First-principles data

| Formula | Space group | Theory | Result | measured |
|---|---|---|---|---|
| alpha-gallium oxyhydroxide | - | HSE06+D3 | average volume per atom 8.0 Å^3/atom | volume 8.21 Å³/atom (303 K, diffraction) |
| Si39C41 (001) | C2 | r2SCAN | E_surf 2.83 J m⁻² | - |
| spinel silicon nitride | - | r2SCAN | modulus of rigidity 274 GPa; elastic modulus 640 GPa | shear modulus 148 GPa (γ, spinel, nanoindentation), Young's modulus 583.8 GPa (cubic spinel (gamma), ceramic, Brillouin scattering) |
| WSi2N4 | P6_3/mmc | r2SCAN | formation energy per atom -1.08 eV/atom | - |